Computed values

r2SCAN predicts that tetragonal Au2AgIn in I-4m2 has a room-temperature resistivity of 9 μΩ cm.

PBEsol gives rhombohedral MgSe2 in R-3m a volume per atom of 25 Å^3/atom.

MACE-MPA-0+D3(BJ) (machine-learned potential) gives trigonal CsLiSnCl6 in P312 a formation energy per atom of -1.6 eV per atom.

MN15 predicts that tetragonal MgAl2GeN4 in I-42m (biaxial ε∥ = +1.5%, (100) plane) has a computed band gap of 6.0 eV.

PBEsol gives tetragonal MoNi2Al in P4/mmm a C13 of 181.8 GPa, a C33 of 265.6 GPa, a C44 of 157.3 GPa, a Poisson's ratio (Hill) of 0.299, a polycrystalline longitudinal sound velocity of 6.510 km s⁻¹ and a vt (polycrystal) of 3.483 km s⁻¹.

vdW-DF-C09 predicts that BaSrV2O7 in C2 has a formation energy per atom of -3.1 eV per atom.

optB88-vdW predicts that trigonal InAuNiSn in P3m1 has a near-Fermi-level density of states (DOS, window half-width ≈ 0.2 eV) of 0.549 states/eV per atom and a mean Fermi speed of 7.158 10⁵ m/s.

HISS+SOC gives monoclinic Hg3In3As2PSe3 in Cm (biaxial ε∥ = +3%, (010) plane) a volume per atom of 29 Å^3/atom.

r2SCAN predicts that bixbyite gallium(III) oxide (at a pressure of 3 GPa) has a volume per atom of 10 Å^3/atom. Measurements on Ga2O3 (C2/m) at ambient pressure find a volume of 10.44 Å³/atom (273 K, diffraction).

r2SCAN predicts that orthorhombic Ta2Nb2AsN3 in Pmm2 (biaxial ε∥ = +0.8%, (001) plane) has a volume per atom of 13 Å^3/atom.

PBEsol gives tetragonal VTiCN in P4/nmm an incompressibility of 305 GPa.

PBEsol gives monoclinic Ba9Te2Se in C2/m a near-Fermi-level density of states (DOS, window half-width ≈ 0.4 eV) of 1.317 states/eV per atom, a Voigt–Reuss–Hill shear modulus of 5.16 GPa, a Young's modulus (Voigt–Reuss–Hill average) of 13.60 GPa, a maximum zone-centre phonon frequency ω_max of the modelled cell of 119.7 cm-1, an enthalpy of mixing ΔH_mix from the R-3m end members Ba3Se and Ba3Te of 3.435 meV atom⁻¹ and a Poisson's ratio (Hill) of 0.318.

LDA predicts that Tl2SnPbSe3 in Cm has a formation energy per atom of -0.4 eV per atom.

PBEsol gives tetragonal LaCoNiAs2 in I-4m2 (-1% uniaxial deformation along [001]) (remark: without LO-TO splitting) an ω_max(Γ) of 253 cm-1.

PBEsol gives monoclinic CaC2N2Se2 in C2/c a volume per atom of 18 Å^3/atom.

PET-OMat-S (machine-learned potential) predicts that orthorhombic Nb3C in Cmcm has a volume per atom of 15 Å^3/atom.

r2SCAN predicts that orthorhombic ScPdIn in Cmcm has a formation energy per atom of -0.8 eV per atom.

r2SCAN gives orthorhombic CaCdCu4O6 in Pmm2 (biaxial ε∥ = +3%, (100) plane) (remark: without LO-TO splitting) an ω_max(Γ) of 590 cm-1.

HSE06 gives cubic TiAuZnAl in F-43m a formation energy per atom of -0.3 eV per atom.

SevenNet-l3i5 (machine-learned potential) gives InN in F-43m (-3% biaxial strain in the (110) plane) a volume per atom of 16 Å^3/atom. Experiment gives unstrained InN (P63mc) a volume of 15.39 Å³/atom (diffraction).

r2SCAN gives KRhTe2 in P-3m1 a hole effective mass (harmonic mean over directions) of 0.652 m_0.

PBEsol gives chalcopyrite zinc germanium phosphide in I-42d (+1.12% shear, axes [100] and [001]) (remark: doubtful) a mean electronic dielectric constant ε∞ of 12.29 and a static refractive index n(0) averaged over directions of 3.506. As measured, unstrained ZnGeP2 (chalcopyrite, I-42d) has an electronic permittivity of 10.07 and a refractive index of 3.1 (mid-infrared).

PBEsol predicts that LaNbO4 in I41/amd has a Tr(κL)/3 at room temperature of 5.425 W m-1 K-1, a lattice thermal conductivity perpendicular to the c axis at room temperature of 4.875 W m-1 K-1, a lattice thermal conductivity κL along c at room temperature of 6.524 W m-1 K-1 and a mean κ_lat of the monoisotopic crystal at room temperature of 5.427 W m-1 K-1.

PBEsol gives monoclinic CsNO2 (cesium nitrite) in Cm a low-frequency dielectric constant of 6.